Calculated properties

Calculations on Na$_{2}$ZnGe$_{2}$Se$_{6}$ (I4/mcm) with r²SCAN yield a heat of formation of -0.7 eV/atom. With r²SCAN, corrected for spin-orbit coupling, we obtain for cotunnite-type thorium disulfide a heat of formation of -2.3 eV/atom. When it is measured, the formation enthalpy is -626.3 kJ/mol (298 K). With LAK, we obtain for Bi$_{3}$O$_{4}$Cl (C2/c) a heat of formation of -1.4 eV/atom. Calculations on alpha-tin monosulfide with HSEsol yield a heat of formation of -0.5 eV/atom. In experiments on it, the formation enthalpy is -100 kJ/mol (298 K). With optB88-vdW, we obtain for half-Heusler MnIrSn a heat of formation of -0.1 eV/atom. With vdW-DF3-opt2, we obtain for Cr$_{5}$B$_{3}$ (I4/mcm) a heat of formation of -0.4 eV/atom. Measurements on it find a formation enthalpy of -248.9 kJ/mol (tetragonal, 298 K). Calculations on Ba$_{3}$NiTa$_{2}$O$_{9}$ (barium nickel tantalate) (P$\bar{3}$m1) with RPBE yield a heat of formation of -2.5 eV/atom. Calculations on Bi$_{3}$(TeO$_{6}$)(BO$_{3}$) (P6$_{3}$) with revTPSS yield a heat of formation of -1.5 eV/atom. With RPBE, we obtain for cesium silver bismuth chloride double perovskite (Fm$\bar{3}$m) a heat of formation of -1.3 eV/atom. With GGA-PBE, we obtain for Tl3AsS4 (Pnma) a heat of formation of -0.3 eV/atom. Calculations on rhombohedral antimony triiodide (R$\bar{3}$) with PBE+D3 yield a heat of formation of -0.3 eV/atom. Experiment gives SbI3 (R-3) a formation enthalpy of -95.4 kJ/mol (298 K). With optB86b-vdW, we obtain for defect chalcopyrite HgIn2Te4 (I-4) a heat of formation of -0.2 eV/atom. With AM05, we obtain for 1T-TiTe2 (P-3m1) a heat of formation of -0.7 eV/atom. Experiment gives it a formation enthalpy of -50.9 kcal/mol. Calculations on Cu$_{2}$MgSiS$_{4}$ (Pmn2$_{1}$) with r²SCAN yield a heat of formation of -0.9 eV/atom. With AM05, we obtain for zinc-blende aluminum phosphide (F$\bar{4}$3m) a heat of formation of -0.5 eV/atom. Experimentally, it has a formation enthalpy of -39.3 kcal/mol (298 K). Calculations on Co$_{2}$VGa (Fm$\bar{3}$m) with vdW-DF2 yield a heat of formation of -0.2 eV/atom. As measured, it has a formation enthalpy of -113 kJ/mol, or -0.294 eV per atom (at 298 K, by direct synthesis calorimetry). Calculations on orthorhombic lithium copper vanadate with HSEsol yield a heat of formation of -2.0 eV/atom. Calculations on Ti$_{2}$GaN MAX phase with LAK yield a heat of formation of -1.2 eV/atom. With r²SCAN0, we obtain for Ba$_{4}$Ru$_{3}$O$_{10}$ (Cmce) a heat of formation of -2.2 eV/atom. Calculations on GdSi (gadolinium monosilicide) (Pnma) with HSEsol yield a heat of formation of -0.9 eV/atom. Calculations on scheelite-type BaMoO4 (I41/a) with revTPSS yield a heat of formation of -2.5 eV/atom. Experimentally, it has a formation enthalpy of -1547 kJ/mol (powder, 298.15 K, solution calorimetry). Calculations on Cs2AgInCl6 double perovskite (Fm-3m) with HSEsol yield a heat of formation of -1.6 eV/atom. With BEEF-vdW, we obtain for LiEuPSe4 (Ama2) a heat of formation of -0.9 eV/atom. Calculations on half-Heusler zirconium nickel tin (F$\bar{4}$3m) with r²SCAN+D4 yield a heat of formation of -0.8 eV/atom.